## CuO3Y (R-3c, #167)
DFT-LDA results
formation enthalpy: -2.31 eV per atom

## AsC2GaTi4 (P-6m2, #187)
DFT-LDA results
remark: doubtful: it includes the strain energy of another functional's geometry
formation enthalpy: -0.93 eV per atom

## Ta5MoN6 (P-6)
r2SCAN meta-GGA results
formation enthalpy: -1.15 eV per atom

## AuIn2Ir (Pmmm, #47)
r²SCAN+SOC results
formation enthalpy: -0.09 eV per atom

## CaCl6CsSb (P312, #149)
DFT (PBEsol) results
formation enthalpy: -1.72 eV per atom

## N5Ta2V3 (P-6m2, #187)
PET-OMat-S (machine-learned potential) results
formation enthalpy: -1.16 eV per atom

## PdTi2 (P4/nmm, #129)
r2SCAN meta-GGA results
formation enthalpy: -0.33 eV per atom

## NbRu3Si4 (R3, #146)
SevenNet-l3i5 (machine-learned potential) results
formation enthalpy: -0.61 eV per atom

## AgGa2Hf (P4/mmm, #123)
SCAN results
formation enthalpy: -0.35 eV per atom

## I6Pb2V (C2/m, #12)
DFT-LDA results
remark: doubtful: it includes the strain energy of another functional's geometry
formation enthalpy: -0.82 eV per atom

## Ti2TaV3C4 (C2)
r²SCAN+SOC results
formation enthalpy: -0.76 eV per atom

## Ga2InN6Sc3 (P3m1, #156)
BLYP results
remark: doubtful: it includes the strain energy of another functional's geometry
formation enthalpy: -0.97 eV per atom

## Bi5Ga5InP (Pmm2, #25)
DFT (PBEsol) results
formation enthalpy: 0.04 eV per atom

## Ca2HfSe4 (I4/mmm)
DFT (PBEsol) results
formation enthalpy: -1.45 eV per atom

## C4Nb2SiTa (P3m1, #156)
RPA@r²SCAN results
formation enthalpy: 0.06 eV per atom

## Si2TiZr2 (P4/mbm, #127)
HSE06 hybrid DFT results
remark: doubtful: it includes the strain energy of another functional's geometry
formation enthalpy: -0.93 eV per atom

## Ag3CoZn4 (P4/mmm, #123)
SevenNet-l3i5 (machine-learned potential) results
formation enthalpy: -0.07 eV per atom

## Ge2MgSr3 (Pn-3m, #224)
PET-OMAD-S (machine-learned potential) results
formation enthalpy: -0.39 eV per atom

## AlTa (P21/m, #11)
RPA@r²SCAN results
formation enthalpy: -0.25 eV per atom
measured: AlTa (phase not stated): formation enthalpy -19.2 kcal/mol (298 K)

## Al4MgPd5 (P4/mmm, #123)
r2SCAN meta-GGA results
formation enthalpy: -0.88 eV per atom

## CLaSn (P4/nmm, #129)
r2SCAN meta-GGA results
formation enthalpy: 0.27 eV per atom

## Bi4Cd3ZnZr4 (I4mm, #107)
r²SCAN+SOC results
formation enthalpy: -0.29 eV per atom

## Ti3RhCo2 (P4/mmm)
HSE06 hybrid DFT results
remark: doubtful
formation enthalpy: -0.69 eV per atom

## MnP-type iridium monosilicide (Pnma, #62)
LAK results
remark: doubtful: it includes the strain energy of another functional's geometry
formation enthalpy: -0.70 eV per atom
measured: formation enthalpy -128.8 kJ/mol (powder, high-temperature direct synthesis calorimetry)

## AgCs2F6Rh (Fm-3m, #225)
DFT (PBEsol) results
formation enthalpy: -2.00 eV per atom

## wakefieldite (yttrium orthovanadate)
optB88-vdW results
formation enthalpy: -3.39 eV per atom

## AlScZr (P4/nmm, #129)
SevenNet-l3i5 (machine-learned potential) results
formation enthalpy: -0.33 eV per atom

## CsH6LuRu (F-43m, #216)
vdW-DF2 results
formation enthalpy: -0.23 eV per atom

## Al4Ir2MoNb (P-4m2, #115)
DFT (PBEsol) results
formation enthalpy: -0.39 eV per atom

## AlInLaY (F-43m, #216)
r2SCAN meta-GGA results
formation enthalpy: -0.51 eV per atom

## AgAlCd2Te4 (I-42m, #121)
DFT-LDA results
remark: doubtful: it includes the strain energy of another functional's geometry
formation enthalpy: -0.29 eV per atom

## As2Ga5P2Sb (I-4m2, #119)
DFT (PBEsol) results
formation enthalpy: -0.28 eV per atom